zircon-type HfSiO<sub>4</sub>; r2SCAN+D3(BJ); static dielectric constant κ 11.5 [experiment: static permittivity = 9.71 (powder, LCR meter at 1 MHz)]
Li3PSe4 (I-42m); r²SCAN; static dielectric constant κ 7.3
rhombohedral LiGaSn<sub>2</sub>O<sub>6</sub> (R3); GGA-PBEsol; static dielectric constant κ 13.1
Rb2HgGeSe4 (I-42m); r2SCAN+D3(BJ)-ATM; static dielectric constant κ 9.6
orthorhombic La<sub>2</sub>Br<sub>4</sub>ICl (Amm2); r²SCAN; static dielectric constant κ 8.7
rhombohedral LaScIn<sub>2</sub>O<sub>6</sub> (R-3), uniaxial [11-20] strain of +1.6%; GGA-PBEsol; static dielectric constant κ 16.7
trigonal Ba<sub>3</sub>Hf<sub>2</sub>PbO<sub>9</sub> (P-3m1); GGA-PBEsol (remark: doubtful: two programs disagree under PBEsol); static dielectric constant κ 45.3
orthorhombic ScCuSe<sub>2</sub> (Pnma); GGA-PBEsol (remark: doubtful); static dielectric constant κ 21.0
orthorhombic ordered BeSe<sub>0.5</sub>S<sub>0.5</sub> (Cmmm); GGA-PBEsol; static dielectric constant κ 7.4
CsLu2F7 (Cmmm); GGA-PBEsol; static dielectric constant κ 8.0
YAlO3 (Imma), -3% uniaxial strain along [100]; r²SCAN; static dielectric constant κ 18.5 [experiment: unstrained YAlO3 (orthorhombic, Pnma): static permittivity = 16 (at 1 MHz)]
NaRhS2 (R-3m); r2SCAN+D3(BJ)-ATM; static dielectric constant κ 12.5
tetragonal Rb<sub>2</sub>TeO<sub>2</sub>F<sub>4</sub> (I4/m); GGA-PBEsol; static dielectric constant κ 5.6
tetragonal ordered Sr<sub>0.25</sub>Ca<sub>0.75</sub>S (P4/mmm), uniaxial [110] strain of +1.5%; r²SCAN; static dielectric constant κ 11.8
rhombohedral BiAlF<sub>6</sub> (R-3), at the lattice parameters of BiGaF<sub>6</sub>; r²SCAN; static dielectric constant κ 8.7
triclinic Na<sub>3</sub>InI<sub>2</sub>Cl<sub>4</sub> (P-1); r²SCAN; static dielectric constant κ 8.4